- Ga3NO3 (R-3m): PBEsol volume 10.3 Å³/atom
- NaCl-type InTe, under biaxial strain of -2.4% in the (111) plane: LDA volume 27.5 Å³/atom [measured: unstrained InTe (Fm-3m): volume = 29.22 Å³/atom (diffraction)]
- Al5 As2 P1 Sb2 (Imm2): PBEsol volume 24.6 Å³/atom
- Ge1 Mg1 Sr1 (Pnma): PET-OMAD-S (machine-learned potential) volume 25.1 Å³/atom
- Cd1 Hg2 Se1 Te2 (P3m1): PBEsol volume 32.5 Å³/atom
- Ag3 Ge1 S4 (I$\bar{4}$2m): r2SCAN+SOC volume 22.4 Å³/atom
- In1 N8 Sc7 (Cmmm): r2SCAN volume 11.5 Å³/atom
- Bi1 Na2 O6 Ta1 (R3): PET-OMat-S (machine-learned potential) volume 12.9 Å³/atom
- Br6 Mg1 Sn1 (R$\bar{3}$), under biaxial strain of -3% in the (0001) plane: HSE06 volume 28.0 Å³/atom
- Co1 Ni4 Pt1 (P2/m): EAM (force field) volume 11.3 Å³/atom
- Cu1 Sr1 Zn1 (P4/nmm): r2SCAN volume 23.5 Å³/atom
- Al1 Lu1 Ni4 (F$\bar{4}$3m): PET-OMat-S (machine-learned potential) volume 13.3 Å³/atom
- CdZn4S3Te2 (R3m), at 1 GPa: WC volume 23.8 Å³/atom
- C1 Cd1 N2 (R$\bar{3}$m): r2SCAN volume 13.3 Å³/atom [measured: volume = 13.10 Å³/atom (diffraction)]
- Sr2YS3 (P-3m1): AM05 volume 24.3 Å³/atom
- Cd1 Cl6 Cs1 Tl1 (P312), under biaxial strain of +1.5% in the (0001) plane: r2SCAN+rVV10 volume 34.0 Å³/atom
- Al4 As4 In1 P1 (R3m): GFN1-xTB (tight binding) volume 22.5 Å³/atom
- La1 Sr4 Zn1 (P4/mmm): r2SCAN+SOC volume 43.3 Å³/atom
- Al5 As1 Ga1 P5 (Cm), under biaxial strain of +2% in the (001) plane: r2SCAN volume 21.5 Å³/atom
- Pd1 Sb2 (Pnnm): WC volume 23.9 Å³/atom [measured: Pd1 Sb2 (Pa-3): volume = 22.45 Å³/atom (diffraction)]
- As2 Ba1 Mg2 (C2/m): WC volume 26.8 Å³/atom
- Al1 Ni1 P1 (F$\bar{4}$3m): SOGGA11 volume 14.3 Å³/atom
- Ba3 O2 P2 Se6 (P$\bar{3}$m1): LDA volume 26.1 Å³/atom
- Cu1 Mg1 Zr4 (P4/mmm): LDA volume 19.9 Å³/atom